Computed values

Formula & Space group & Method & Cell volume per atom [Å^3/atom] & experimental value \\
\hline
MgCoSb6 & Pn-3 & r2SCAN+rVV10 & 26.6 & - \\
NbGe2 & Fddd & DFT (r2SCAN) & 16.3 & - \\
Co2B2O3Se3 & P-1 & r2SCAN+rVV10 & 14.3 & - \\
GeS3 & C2 & r2SCAN+rVV10 & 24.2 & - \\
RuAl2O6 & P321 & DFT (r2SCAN) & 9.5 & - \\
NiY3O6 & Pnnm & r2SCAN+U & 13.8 & - \\
V2Ti3N5 & P63/mmc & DFT (PBEsol) & 9.0 & - \\
Hf7Si & C2/m & DFT (r2SCAN) & 20.9 & - \\
Ti2Nb3Se6 & P63/mcm & vdW-DF3-opt2 & 18.5 & - \\
Li11Nb12O36 & P1 & DFT (r2SCAN) & 10.8 & - \\
GaPO4 & Cmcm & DFT (r2SCAN) & 11.0 & GaPO4 (P3121): volume 12.74 Å³/atom (293 K, diffraction) \\
Mn3CH & C2 & DFT (r2SCAN) & 9.4 & - \\
VIn2Cd4Li5S12 & P-4 & DFT (r2SCAN) & 23.0 & - \\
TiBaCs2Se5 & P212121 & rev-vdW-DF2 & 31.6 & - \\
WRuO4 & P2/c & r2SCAN+rVV10 & 10.7 & - \\
TiNi2O5 & P-1 & r2SCAN+U & 10.7 & - \\
Zn2Al2O5 & P21 & DFT (r2SCAN) & 10.1 & - \\
Cu3SnS4 & Pmm2 & r2SCAN+rVV10 & 19.0 & - \\
Sc2Ag3Ge3 & P4/mmm & DFT (r2SCAN) & 18.1 & - \\
MoNb4N3 & I4mm & DFT (r2SCAN) & 12.4 & - \\
FeCuY2O5 & Pmn21 & hybrid DFT (HSE06) & 13.7 & - \\
ordered ZnZr0.5Ti0.5Te3 & P-3m1 & r2SCAN+rVV10 & 29.3 & - \\
SrCuO2 & P42/mmc & r2SCAN+U & 13.6 & - \\
LiMn2In & Fm-3m & DFT (r2SCAN) & 16.9 & - \\